DFT results

BS (Fmm2)
functional: HSE06+D3
remark: without LO-TO splitting
highest phonon wavenumber at q = 0 (without LO–TO splitting): 1032 cm-1
measured: BS (rhombohedral, gamma-GaS type, R-3m): highest zone-centre phonon = 1047 cm⁻¹ (powder, 300 K, Raman spectroscopy)

4H-ZnS (P63mc), -1.2% uniaxial strain along [11-20]
functional: vdW-DF3-opt2
volume per atom: 19.5 Å³ per atom
measured: unstrained ZnS (4-layer polytype, P63mc): volume = 19.81 Å³/atom (diffraction)

CaMg₃Te₄ (P-43m, cubic)
functional: PBEsol
volume per atom: 35.7 Å³ per atom

Zr₃Ir₂RhAl₃ (P-62m, hexagonal)
functional: PBEsol
remark: without LO-TO splitting
highest phonon wavenumber at q = 0 (without LO–TO splitting): 338 cm-1

ordered Ga₀.₅Al₁.₅NP (Pm, monoclinic), uniaxial strain ∥ [001]: +4.5%, transverse dimensions constant
functional: HSE06
calculated direct band gap: 1.387 eV

ScAgGa (P-6m2, hexagonal)
functional: PBEsol
θD from the mean sound velocity: 345.3 K

AgInSn (Pmc21)
functional: r²SCAN+D3(BJ)
remark: doubtful: it includes the strain energy of another functional's geometry
heat of formation: 0.04 eV per atom

AgBSe2 (Cc), at 4 GPa
functional: HSE06
calculated E_gap: 1.94 eV

AgAsO₃ (C2/m, monoclinic)
functional: PBEsol
remark: doubtful: the gap is so narrow that the bands may be inverted
electron effective mass m*: 0.23 m_e

K₂AlH₅ (P4/mmm, tetragonal)
functional: HSE12
calculated direct band gap: 4.033 eV
harmonic average of the effective mass of holes over crystal directions: 0.917 m_e

Zn₃SeTe₂ (Pmm2, orthorhombic)
functional: r2SCAN
remark: without LO-TO splitting
highest phonon wavenumber at q = 0 (without LO–TO splitting): 216 cm-1

InGaAl2Sb4 (I-4)
functional: PET-OMat-S (machine-learned potential)
remark: without LO-TO splitting
highest phonon wavenumber at q = 0 (without LO–TO splitting): 304 cm-1

Cu2NiSiO4 (P2/m), +0.8% uniaxial strain along [001]
functional: AM05+U
maximum spin magnetic moment on a single atom: 1.741 μ_B
strain-induced change in total energy: 0.412 meV/atom
uniaxial stress σ (positive in tension): 1.890 GPa

Ti₂WC₂ (Cm, monoclinic)
functional: TPSS
electronic DOS in a window of about ±0.4 eV centered on the Fermi energy: 0.348 states/eV per atom

AgPdSn₂ (P4/mmm, tetragonal), using the AgInSn₂ cell parameters
functional: r²SCAN+SOC
electronic DOS in a window of about ±0.2 eV centered on the Fermi energy: 0.443 states/eV per atom
average Fermi velocity: 7.023 10⁵ m/s

ordered Mg₀.₂Hg₀.₈S₀.₂Te₀.₈ (Imm2, orthorhombic), uniaxial strain ∥ [001]: -3%, transverse dimensions constant
functional: N12
remark: without LO-TO splitting
highest phonon wavenumber at q = 0 (without LO–TO splitting): 315 cm-1